DFT-r2SCAN gives Sr₂MgSb₂ in Cmc2₁ a calculated band-gap energy of 1.3 eV.
optB88-vdW predicts that KZnSH in R3̄m has an average volume per atom of 20 Å³/atom.
OFR2 predicts that BaAu3Si in I4mm has a density of states N(E) averaged over approximately E_F ± 0.2 eV of 0.414 states/eV per atom.
BLYP predicts that RhPt₅ in C2/m has a formation energy from the elements of 0.0 eV atom⁻¹.
DFT-PBEsol gives NbAgCo₂Ni₂ in Imm2 a magnetic moment of 0.2 μ_B/atom.
When ZrO2 (P42/nmc) is measured, the volume is 11.16 Å³/atom (diffraction). rMS-RPBEl predicts that ZrO₂ in P4₂/nmc has an average volume per atom of 12 Å³/atom.
DFT-r2SCAN predicts that Y₆Pd₂LiHg₃ in I4mm has a formation energy from the elements of -0.6 eV atom⁻¹.
DFT-r2SCAN gives BeHgMgTe3 in Imm2 a formation energy from the elements of -0.5 eV atom⁻¹.
TASK predicts that RbNaTeCl₆ in P312 (-3.6% strain along [11̄00], no Poisson relaxation) has a calculated E_g^dir of 3.949 eV.
MACE-MPA-0 (machine-learned potential) predicts that Ba₂Cu₃O₅ in Cmmm has a modulus of rigidity (Hill average) of 46.08 GPa, an isotropic Young's modulus in the Voigt–Reuss–Hill (VRH) scheme of 118.1 GPa, a VRH Poisson's ratio of 0.281, a longitudinal sound speed in the polycrystalline material of 5.097 km/s, a transverse wave speed c_T in a polycrystalline solid of 2.812 km/s and a Debye temperature from elastic wave velocities of 373.9 K.
DFT-PBEsol gives InAl₂N₃ in P3̄m1 (under an applied pressure of 9 GPa) a calculated E_g^dir of 3.267 eV.
OFR2 predicts that Co3Ge in Pm-3m has an average volume per atom of 11 Å³/atom.
B1WC predicts that Ga₄NP₃ in P3m1 (remark: doubtful: the k-mesh, or the interpolation on it, may be too coarse) has a calculated E_g^dir of 0.375 eV.
rVV10 gives ZrSnPt3Se10 in P3m1 a lowest ω_opt(Γ) (< 0 if imaginary) of 16.75 cm-1.
DFT-HSE06 gives AgAuInBS₄ in I4̄ a formation energy from the elements of -0.4 eV atom⁻¹.
HSE06+D3(BJ) predicts that InGaBi₂S₂ in Cm (applied [001]–[010] shear of +3.38%) has a lowest ω_opt(Γ) (< 0 if imaginary) of 47.25 cm-1.